First-principles data

Task: estimate the CHGNet 0.3.0 (machine-learned potential) result for intermetallic CuSn4 (Ccce) (uniaxial strain ∥ [010]: -3%).
Answer: atomic volume 24.6 Å^3/atom

Task: estimate the MACE-MPA-0 (machine-learned potential) result for NaLiV2Se4 (sodium lithium vanadium selenide) (P2/m) (uniaxial strain ∥ [001]: +1.5%).
Answer: atomic volume 20.5 Å^3/atom

Q: What does r²SCAN give for ordered W0.5Mo0.5O3 (Amm2)?
A: The atomic volume is 14.1 Å^3/atom.

Task: estimate the GGA-PBEsol result for Zr2NbCN2 (I4mm).
Answer: atomic volume 11.6 Å^3/atom

Task: estimate the PBE+U+D3 result for CsAgO (Cmcm).
Answer: atomic volume 30.6 Å^3/atom
Experiment gives CsAgO (I4/m) a volume of 27.01 Å³/atom (diffraction).

Task: estimate the PET-OMat-S (machine-learned potential) result for Ta3Nb2C5 (R-3m) (+2% uniaxial strain along [11-20]).
Answer: atomic volume 11.4 Å^3/atom

Q: What does Stillinger-Weber (force field) give for 6H-ZnS (uniaxial strain ∥ [0001]: -1.5%)?
A: The atomic volume is 19.7 Å^3/atom.
Experiment gives unstrained ZnS (16-layer polytype, P63mc) a volume of 19.78 Å³/atom (diffraction).

Task: estimate the GGA-PBEsol result for NaLiMg2F6 (sodium lithium magnesium fluoride) (Amm2) (at p = 10 GPa).
Answer: atomic volume 9.3 Å^3/atom

Task: estimate the GGA-PBE result for Ba3SnTi2O9 (P4/mmm) (+1% biaxial strain in the (100) plane).
Answer: atomic volume 13.7 Å^3/atom

Q: What does r²SCAN give for Mg8S4Se3Te (P3m1) (under biaxial strain of +2.25% in the (0001) plane)?
A: The atomic volume is 25.8 Å^3/atom.

Task: estimate the rigid-ion Morse (force field) result for Fe2O3 (iron oxide) (R-3c) (uniaxial strain ∥ [1-100]: +1.5%).
Answer: atomic volume 9.6 Å^3/atom
When unstrained Fe2O3 (R-3c) is measured, the volume is 10.04 Å³/atom (diffraction).

Task: estimate the r²SCAN result for WC-type NbN (uniaxial strain ∥ [0001]: -1%).
Answer: atomic volume 10.8 Å^3/atom
Experimentally, unstrained NbN (P-6m2) has a volume of 10.44 Å³/atom (diffraction).

Task: estimate the GGA-PBEsol result for ordered ZnS0.2Te0.8 (R3m) (under biaxial strain of +1.2% in the (0001) plane).
Answer: atomic volume 26.6 Å^3/atom

Task: estimate the CHGNet 0.3.0 (machine-learned potential) result for β-Ti.
Answer: atomic volume 17.5 Å^3/atom
In the lab, it shows a volume of 17.68 Å³/atom (298 K, diffraction).

Task: estimate the GFN1-xTB (tight binding) result for WMo3S4Se4 (P3m1) (remark: doubtful: it relaxed to a cell whose proportions differ from the given one's by over 8%).
Answer: atomic volume 18.5 Å^3/atom

Task: estimate the RPBE result for ordered Ir2Si0.5Ge0.5 (P-6m2).
Answer: atomic volume 14.5 Å^3/atom

Q: What does GGA-PBE give for Ca2LaFeO6 (calcium lanthanum iron oxide) (R-3) (under biaxial strain of -3.6% in the (0001) plane)?
A: The atomic volume is 12.9 Å^3/atom.

Q: What does optB88-vdW give for PtPd2Ni3Si3 (Pm) (-1% biaxial strain in the (001) plane)?
A: The atomic volume is 13.3 Å^3/atom.

Task: estimate the r²SCAN result for ordered W0.25Mo0.75 (C2/m) (under biaxial strain of -1.5% in the (010) plane).
Answer: atomic volume 15.5 Å^3/atom

Task: estimate the SevenNet-l3i5+D3(BJ) (machine-learned potential) result for CaHBr (P4/nmm) (under biaxial strain of -1% in the (001) plane).
Answer: atomic volume 19.1 Å^3/atom
Experimentally, unstrained CaHBr (P4/nmm) has a volume of 19.62 Å³/atom (diffraction).

Q: What does GGA-PBE give for Ta2Nb4CN2 (C2) (uniaxial strain ∥ [001]: -1%)?
A: The atomic volume is 13.6 Å^3/atom.

Q: What does GGA-PBE give for PTaO4 (Cmmm)?
A: The atomic volume is 11.4 Å^3/atom.

Q: What does AM05 give for Ga3As2Sb (I-4m2)?
A: The atomic volume is 24.7 Å^3/atom.

Q: What does GGA-PBEsol give for ordered CdS0.5Se0.5 (P3m1)?
A: The atomic volume is 26.5 Å^3/atom.

Task: estimate the r²SCAN result for HfSnSi2O8 (I-4m2).
Answer: atomic volume 10.7 Å^3/atom

Task: estimate the PBEsol+D3(BJ) result for InGaPSb (Pmm2).
Answer: atomic volume 26.0 Å^3/atom

Q: What does GGA-PBEsol give for Pb2FeTaO6 (lead iron tantalum oxide) (P4/mmm) (remark: not the ground state)?
A: The atomic volume is 12.5 Å^3/atom.

Q: What does PET-OMat-S (machine-learned potential) give for Cs6CuAgO2 (cesium copper silver oxide) (P-6m2) (under biaxial strain of -0.5% in the (0001) plane)?
A: The atomic volume is 42.3 Å^3/atom.

Q: What does PET-OMAD-S (machine-learned potential) give for Ti3B2Si (P6_3/mmc)?
A: The atomic volume is 12.8 Å^3/atom.

Task: estimate the GGA-PBE result for MgCd4ZnTe6 (magnesium cadmium zinc telluride) (Cm) (under biaxial strain of +0.5% in the (001) plane).
Answer: atomic volume 34.9 Å^3/atom

Task: estimate the GGA-PBE result for B2 NiMn (Pm-3m).
Answer: atomic volume 12.5 Å^3/atom
In the lab, it shows a volume of 13.23 Å³/atom (diffraction).

Q: What does LAK give for Ca2TiPbO6 (calcium titanium lead oxide) (Fm-3m)?
A: The atomic volume is 13.4 Å^3/atom.